* Ba3Si2B6O16 (space group P-1, #2): r2SCAN calculated least direct gap 6.35 eV
* Cd3BeS4 (space group Pmn21): HSE06 calculated least direct gap 2.75 eV
* Li2CaGeO4 (space group I-42m, #121): HSE06 calculated least direct gap 6.24 eV
* CuCdAlTe3 (space group C2221): HSE06 calculated least direct gap 1.89 eV, density 5.39 g/cm³, energy above competing phases 14 meV/atom
* NaNiCo3O8 (space group C2/m, #12): r²SCAN+U calculated least direct gap 1.68 eV
* CsScW2O8 (space group P-3m1): r2SCAN calculated least direct gap 4.69 eV
* Ca3InN3 (space group P63/m, #176): HSE06 calculated least direct gap 1.80 eV, density 3.83 g/cm³, energy above competing phases 91 meV/atom
* Ga2GeO5 (space group P-1, #2): HSE06 calculated least direct gap 4.76 eV, calculated band gap with spin-orbit coupling 4.67 eV
* MgGeP2 (space group I-42d, #122): HSE06 calculated least direct gap 2.07 eV, calculated band gap with spin-orbit coupling 2.07 eV; vs observed: MgGeP2 (sphalerite, F-43m): band gap = 2.0 eV
* pseudobrookite Fe2TiO5: HSE06 calculated least direct gap 3.54 eV; vs observed: Fe2TiO5 (alloy, Cmcm): smallest direct gap = 2.16 eV (diffuse reflectance)
* Cs2Zr(BO3)2 (space group R-3m, #166): HSE06 calculated least direct gap 5.17 eV
* Ca4NdO(BO3)3 (space group Cm): HSE06 (remark: 4f levels left out) calculated least direct gap 6.20 eV, calculated band gap with spin-orbit coupling 6.19 eV
* AgCuHgGeTe4 (space group I-4, #82): HSE06 calculated least direct gap 0.23 eV
* CdNi2F6 (space group P-31m, #162): r²SCAN+U calculated least direct gap 4.26 eV
* Li2CaBr4 (space group C2/m, #12): HSE06 calculated least direct gap 5.90 eV
* ZnNiSi2O6 (space group C2/c, #15): HSE06 calculated least direct gap 5.27 eV
* CuGePS (space group R3m, #160): r²SCANh calculated least direct gap 0.68 eV, calculated band gap with spin-orbit coupling 0.59 eV, density 4.43 g/cm³, energy above competing phases -17 meV/atom
* La2ZnTiO6 (space group P21/c, #14): HSE06 calculated least direct gap 4.69 eV; vs observed: band gap = 3.9 eV (powder, diffuse reflectance)
* Cu2MgIn2S5 (space group Cm, #8): HSE06 calculated least direct gap 1.30 eV, density 4.12 g/cm³, energy above competing phases 19 meV/atom
* CaTi2SnO6 (space group Amm2): r²SCANh calculated least direct gap 2.70 eV, calculated band gap with spin-orbit coupling 2.70 eV, density 4.56 g/cm³, energy above competing phases 46 meV/atom
* zinc-blende BePo (space group F-43m): HSE06 calculated least direct gap 2.46 eV
* Cu2InGaTeS3 (space group P1, #1): HSE06 calculated least direct gap 1.39 eV
* trirutile-type Al2TeO6: HSE06 calculated least direct gap 4.23 eV, calculated band gap with spin-orbit coupling 4.24 eV
* MgHg2CdSe4 (space group I-42m, #121): HSE06 calculated least direct gap 1.09 eV, density 6.21 g/cm³, energy above competing phases 8 meV/atom